Simulation summary

hexagonal Al2Ag3Ta (P63/mmc) by PET-OMAD-S (machine-learned potential) → bulk modulus 125 GPa
rhombohedral bismuth nickel oxide (R3m) by DFT (r2SCAN) → energy of formation -1.1 eV/atom
cubic VZrMgSrO6 (F-43m) by DFT (r2SCAN) → energy of formation -2.9 eV/atom
orthorhombic Sn2SrBa3O8 (Amm2) by hybrid DFT (HSE06) → energy of formation -2.5 eV/atom
orthorhombic Au3Nb (Pmmn) by hybrid DFT (HSE06) → elastic Debye temperature 260.5 K
orthorhombic V2ZrC (Cmcm) by DFT (PBEsol) → volume 13 Å³/atom
rhombohedral SnCdCl6 (R-3) by DFT (PBEsol) → lowest optical phonon at the zone centre (negative if imaginary) 61.32 cm⁻¹, onset of strong absorption (10 per μm) 2.765 eV, reflectance at 589 nm 17.07 %, refractive index at 589 nm 2.404, extinction coefficient at 589 nm 0.087, refractive index at 193 nm 2.019
hexagonal InNaAsH (P63mc) by MACE-MPA-0 (machine-learned potential) → bulk modulus 24 GPa
trigonal TiSn2S2Se4 (P-3m1) by DFT-LDA (remark: doubtful: it includes the strain energy of another functional's geometry) → energy of formation -0.6 eV/atom
HfCoSi (Pnma), -1.2% biaxial strain in the (001) plane by DFT (PBEsol) → volume 14 Å³/atom
modified spinel dimagnesium silicate, +3.6% biaxial strain in (001), no Poisson relaxation by hybrid DFT (HSE06) → calculated band gap 6.1 eV; vs measured: unstrained Mg2SiO4 (forsterite, Pnma): band gap 8.8 eV
CrFe2Si3 (Cmmm) by HSE12s → density of states within about 0.2 eV of the Fermi level 0.251 states/eV per atom, spin polarisation near the Fermi level 0.32 %, largest spin moment on one atom 2.592 μB
orthorhombic B3N2P (Fmm2) by r2SCAN+D3(BJ) → median energy of the optical transitions 5.009 eV
pentaerythritol (C5H12O4), at p = 4 GPa by DFT-LDA → mean electron mass 0.82 m_e
monoclinic C14H8N2 (P21), at p = 3 GPa by r2SCAN+D3(BJ) (remark: doubtful: this method may have relaxed the cell to another structure than the given one) → volume 9 Å³/atom; vs measured: C14H8N2 (P21) at ambient pressure: volume 10.79 Å³/atom (173 K, diffraction)
Zr2PtPdGa2 (P-6m2) by DFT (PBEsol) → bulk modulus 155 GPa
CaCo2Ga2 (I4/mmm), on the lattice of CaCo2Si2 by HISS+SOC → calculated band gap 0.0 eV
CaCo2O3 (Cmmm) by DFT (PBEsol) (remark: without LO-TO splitting) → top optical phonon 677 cm-1
tetragonal Ni2ZrSi2 (I4/mmm), (100) plane strained biaxially by -2% by DFT (PBEsol) → density of states within about 0.2 eV of the Fermi level 0.546 states/eV per atom, energy relative to the unstrained cell 11.11 meV/atom, mean in-plane stress, positive in tension -6.889 GPa
trigonal Mn2HfBa3O9 (P-3m1), shear strain of +4.5% between the [0001] and [11-20] directions by DFT (PBEsol) (remark: doubtful) → hole mass (harmonic mean over directions) 2.489 m_e
Ta8Ru3In (P4/mmm) by DFT-LDA (remark: doubtful: it includes the strain energy of another functional's geometry) → energy of formation -0.1 eV/atom
Ruddlesden-Popper dibarium stannate (I4/mmm), at p = 3 GPa by hybrid DFT (HSE06) → onset of strong absorption (10 per μm) 5.533 eV, reflectance at 589 nm 9.953 %, refractive index at 589 nm 1.922, extinction coefficient at 589 nm 0.000, refractive index at 193 nm 2.345, extinction coefficient at 193 nm 0.337
SiC (P4122) by DFT-LDA → volume 11 Å³/atom; vs measured: SiC (27-layer polytype, R3m): volume 10.34 Å³/atom (diffraction)
orthorhombic Zn3MgSTe3 (Amm2) by PET-OMat-S (machine-learned potential) → energy of formation -0.6 eV/atom